Calculated properties

Q: What does DFT-LDA give for YScN₂ [P4/mmm, no. 123]?
A: The elastic stiffness c44 is 147.8 GPa.

Task: estimate the GGA-PBE result for AlCo₃ [P3̄m1, no. 164] (-2% axial strain in the [112̄0] direction).
Answer: net magnetization 0.00 μ_B/atom

Task: estimate the SevenNet-0 (machine-learned potential) result for AlGa₂Sc₂N₅ [R3m, no. 160].
Answer: elastic stiffness c44 93.74 GPa, polycrystalline Poisson's ratio ν (Hill average) 0.309, longitudinal sound speed in the polycrystalline material 7.960 km s⁻¹, transverse elastic wave velocity in the polycrystal 4.181 km s⁻¹ and θ_D from elastic constants 644.2 K

Q: What does rev-vdW-DF2 give for Ge₂SbGaTe₅ [P3m1, no. 156] ((0001) plane strained biaxially by -3%)?
A: The (0001) out-of-plane strain is 3.069 %.

Q: What does GGA-PBEsol give for NbTa₅C₆ [Pmmm, no. 47] (ε_biax = +1.5% in the (001) plane, all other strains zero)?
A: The DOS within ~0.4 eV of E_F is 0.325 states/eV per atom, the energy relative to the unstrained structure is 11.85 meV atom⁻¹ and the mean in-plane stress (negative in compression) is 11.55 GPa.

Task: estimate the DFT-LDA result for InScN₂ [C2/m, no. 12] (ε_biax = +1% in the (001) plane, all other strains zero).
Answer: calculated band-gap energy 1.36 eV

When SrTiO3 (Pm-3m) is measured, the volume is 11.85 Å³/atom (diffraction).
Task: estimate the rigid-ion Morse (force field) result for cubic SrTiO3 [Pm-3m] (started as Pm-3m).
Answer: atomic volume 12.1 A^3/atom

Task: estimate the DFT-LDA result for Cd₄SSe₃ [Cm, no. 8].
Answer: calculated band-gap energy 0.54 eV